First-principles data

According to DFT (PBEsol), chalcopyrite silver selenogallate (I-42d, #122) has a computed E_gap of 0.23 eV. Measurements on it find a band gap of 1.7 eV (optical absorption edge).
At the DFT (PBEsol) level, Fe2RuPd intermetallic (Pmmm, #47) shows a DOS within ~0.2 eV of E_F of 1.038 states/eV per atom, an average v_F of 2.881 10⁵ m/s, a spin polarization P close to the Fermi level of 7.20 % and a largest on-site spin moment of 2.172 Bohr magnetons.
According to DFT (PBEsol), the strontium calcium tin oxide SrCaSn2O6 (P4/mmm, #123) has an average volume per atom of 13.2 Å³/atom.
At the GFN1-xTB (tight binding) level, Sn2SiGe3 (P3m1, #156) shows a G_Hill of 17.99 GPa, a Young's modulus (Voigt–Reuss–Hill average) of 49.36 GPa, an elastic stiffness coefficient c11 of 84.18 GPa, an elastic stiffness coefficient c12 of 61.19 GPa, an elastic stiffness coefficient c13 of 41.71 GPa and an elastic stiffness coefficient c33 of 122.0 GPa.
According to WC, Al2PAs (R3m, #160) (at 3 GPa) has a computed minimum direct energy gap of 2.082 eV.
According to PBE+D3, orthorhombic tridymite (silicon(IV) oxide) (C222_1, #20) (-1% uniaxial strain along [010]) has a computed minimum direct energy gap of 5.595 eV. In experiments on unstrained SiO2 (P42/mnm), the optical gap is 8.75 eV (single crystal, 290 K, optical absorption threshold).
According to PET-OMat-S (machine-learned potential), the nickel tantalum nitride NiTaN2 (P-6m2, #187) has a heat of formation of -0.26 eV atom⁻¹.
According to r2SCAN+D3(BJ), Mo2Se3Te (Imm2, #44) (-3% biaxial strain in the (010) plane) (remark: doubtful) has a conduction-band effective mass of 0.47 m₀.
According to LDA (VWN), CdCl2-type nickelous chloride has a net magnetization of 0.67 μ_B/atom.
At the DFT-LDA level, the copper cobalt aluminum oxide CuCo2AlO4 (C2/m, #12) (at 12 GPa) shows an average volume per atom of 9.1 Å³/atom.
According to DFT (PBEsol), the calcium zirconium lead oxide Ca2ZrPbO6 (Fm-3m, #225) has a crystallographic density D_x of 5.582 g/cc, a ⟨d_NN⟩ of 2.218 Å, a cell parameter a of 8.266 Å and a ⟨d⟩ from the Ca site to its 12 NNs of 2.923 Å.
According to MACE-MPA-0 (machine-learned potential), TiRu2Al (Fm-3m) (on the lattice of TiNi2Al) has a G_Hill of 148.0 GPa, a Young's modulus (Voigt–Reuss–Hill average) of 389.8 GPa, an elastic stiffness coefficient c11 of 587.2 GPa, an elastic stiffness coefficient c12 of 238.0 GPa, an elastic stiffness coefficient c44 of 132.6 GPa and a Poisson's ratio ν_H in the Hill approximation of 0.317.
According to PET-MAD-S 1.6 (machine-learned potential), the titanium vanadium molybdenum silicide TiVMoSi6 (P2, #3) has an average volume per atom of 13.1 Å³/atom.
At the DFT (PBEsol) level, half-Heusler CrNiSb shows a net magnetization of 1.00 μ_B/atom.
According to HSE06@PBE, the indium gallium phosphide InGa2P3 (P3m1, #156) (-1% uniaxial strain along [0001]) has a computed minimum direct energy gap of 1.839 eV.
At the DFT (PBE) level, Pb2GeS3 (P-3m1, #164) (-2.4% biaxial strain in the (0001) plane) shows an E_strained − E_unstrained of 8.027 meV/atom and an average in-plane normal stress (+ tensile, − compressive) of -2.209 GPa.